Computed values

When monoclinic Hg$_3$HfSe$_2$Br$_6$ (space group P2$_1$/c, no. 14) is calculated with DFT-LDA, the electron effective mass is 0.41 m_e.

We ran BEEF-vdW on cubic Cu$_7$Ag (space group Fm$\bar{3}$m, no. 225) and found that its volume is 13.2 Å³/atom.

We ran optPBE-vdW on monoclinic ordered Sn$_{0.5}$Ge$_{0.5}$O$_2$ (space group Cm, no. 8) and found that its volume is 12.9 Å³/atom.

We ran r2SCAN meta-GGA on Cd5SSe3Te (space group I4mm) and found that its density is 6.688 g/cm³, its mean distance to the nearest neighbour is 2.756 Å, its lattice constant a is 4.050 Å, its lattice constant c is 29.02 Å and its mean distance from the Cd site to its 6 nearest neighbours is 2.880 Å.

When CaZrO3 (space group I4/mcm) is calculated with TASK, the calculated band gap is 5.01 eV.

We ran DFT-LDA on Sn2TiSe3Te3 (space group Cm) and found that its calculated band gap is 0.00 eV.

When monoclinic Bi$_2$Ge$_2$O$_7$ (space group C2/m, no. 12) is calculated with MN15, the calculated smallest direct gap is 4.840 eV and the median energy of the optical transitions is 10.20 eV.

We ran HISS on monoclinic Mo$_4$N$_3$ (space group C2/m, no. 12) and found that its volume is 10.6 Å³/atom.

We ran r2SCAN meta-GGA on tetragonal niobium monoxide (space group P4/nmm, no. 129) and found that its density of states within about 0.2 eV of the Fermi level is 0.706 states/eV per atom and its mean Fermi velocity is 3.351 10⁵ m/s.

When cubic Fe$_{13}$Ge$_3$ (space group Pm$\bar{3}$m, no. 221) (+0.75% uniaxial strain along [110]) is calculated with HSEsol, the magnetic moment is 2.29 μB/atom.

We ran r2SCAN meta-GGA on rhombohedral YTlB$_2$O$_6$ (space group R$\bar{3}$, no. 148) and found that its formation energy is -2.57 eV/atom.

When ZrSiC2 (space group P3m1) (-0.75% biaxial strain in the (0001) plane) is calculated with DFT (PBEsol) (remark: doubtful: the gap is so narrow that the bands may be inverted), the hole mass (harmonic mean over directions) is 0.226 m_e.

We ran MACE-MPA-0 (machine-learned potential) on Sr2MnN2O8 (space group C2/m) and found that its shear modulus (Hill average) is 23.50 GPa, its Young's modulus (Hill average) is 62.19 GPa, its Poisson's ratio (Hill average) is 0.323, its longitudinal speed of sound in a polycrystal is 5.112 km/s, its transverse speed of sound in a polycrystal is 2.613 km/s and its elastic Debye temperature is 358.8 K.

When WSiO4 (space group I41md) (Imm2 order) is calculated with HSE06 hybrid DFT (remark: doubtful: a label or description may not fit the structure that was computed), the calculated band gap is 1.84 eV.

We ran PET-OMat-S (machine-learned potential) on monoclinic Mg$_2$N$_2$S (space group C2/m, no. 12) and found that its shear modulus (Hill average) is 54.36 GPa, its Young's modulus (Hill average) is 134.3 GPa, its highest zone-centre vibration of the computed cell is 1473 cm⁻¹, its Poisson's ratio (Hill average) is 0.236, its longitudinal speed of sound in a polycrystal is 7.681 km/s and its transverse speed of sound in a polycrystal is 4.518 km/s.

We ran r2SCAN meta-GGA on cubic PuCo$_2$ (space group Fd$\bar{3}$m, no. 227) (remark: doubtful: the cell isn't fully relaxed) and found that its magnetic moment is 2.10 μB/atom.

We ran r2SCAN meta-GGA on orthorhombic Ca$_2$V$_2$S$_3$O$_3$ (space group Fmm2, no. 42) (remark: not the ground state; doubtful: it relaxed to a cell whose proportions differ from the given one's by over 8%) and found that its calculated band gap is 0.28 eV.

When tetragonal Sc$_2$Pd$_{11}$AuIn$_2$ (space group I4/mmm, no. 139) is calculated with PET-OMat-S (machine-learned potential), the shear modulus (Hill average) is 50.64 GPa, the Young's modulus (Hill average) is 135.5 GPa, the elastic constant C11 is 217.7 GPa, the elastic constant C12 is 78.69 GPa, the elastic constant C13 is 122.1 GPa and the elastic constant C33 is 171.6 GPa.

We ran DFT (PBEsol) on orthorhombic RuCoNi$_2$ (space group Imm2, no. 44) and found that its lattice constant a is 2.516 Å, its lattice constant b is 8.171 Å, its lattice constant c is 4.381 Å, its density is 10.23 g/cm³ and its mean distance to the nearest neighbour is 2.496 Å.

We ran rVV10 on trigonal NbPt$_3$S$_3$Se$_5$ (space group P3m1, no. 156) and found that its density is 7.556 g/cm³, its mean distance to the nearest neighbour is 2.528 Å, its lattice constant a is 3.675 Å, its lattice constant c is 21.97 Å and its mean distance from the Nb site to its 6 nearest neighbours is 2.667 Å.

We ran r2SCAN meta-GGA on Ba6AlPbSb (space group P-6) and found that its formation energy is -0.66 eV/atom.

We ran DFT (PBEsol) on rhombohedral Pb$_2$CdSn$_2$S$_5$ (space group R$\bar{3}$m, no. 166) and found that its formation energy is -0.51 eV/atom.

We ran DFT-LDA on monoclinic C$_4$H$_9$PO$_4$S (space group Pc, no. 7) and found that its electron effective mass is 2.99 m_e.

We ran HSE06 hybrid DFT on stolzite (PWO) (+0.5% uniaxial strain along [001]) and found that its mean transverse strain is -0.139 %.

When cubic tungsten (space group Im$\bar{3}$m, no. 229) is calculated with DFT-LDA, the calculated band gap is 0.00 eV. Experimentally, it has a band gap of 0 eV (a metal, no gap).

We ran DFT-LDA on tetragonal CaHfN$_2$ (space group P4/nmm, no. 129) and found that its calculated smallest direct gap is 1.725 eV.

We ran rVV10 on monoclinic C$_8$H$_6$O$_2$ (space group P2$_1$/c, no. 14) and found that its lowest optical phonon at the zone centre (negative if imaginary) is 41.46 cm⁻¹.

We ran r2SCAN meta-GGA on cubic PtIn$_7$ (space group Fm$\bar{3}$m, no. 225) and found that its density of states within about 0.2 eV of the Fermi level is 0.477 states/eV per atom.

We ran HSE06 hybrid DFT on rhombohedral GeMg$_3$O$_4$ (space group R$\bar{3}$m, no. 166) and found that its calculated smallest direct gap is 3.350 eV.

When Mn2AgSnSe4 (space group I-42m) is calculated with DFT-LDA, the density of states within about 0.2 eV of the Fermi level is 0.569 states/eV per atom and the largest spin moment on one atom is 4.296 μB.

We ran PET-OMAD-S (machine-learned potential) on PtCu5 (space group P4/mmm) and found that its formation energy is -0.05 eV/atom.

When 2H-CuAlO2 (space group P63/mmc) is calculated with DFT (PBEsol), the electron effective mass is 0.67 m_e.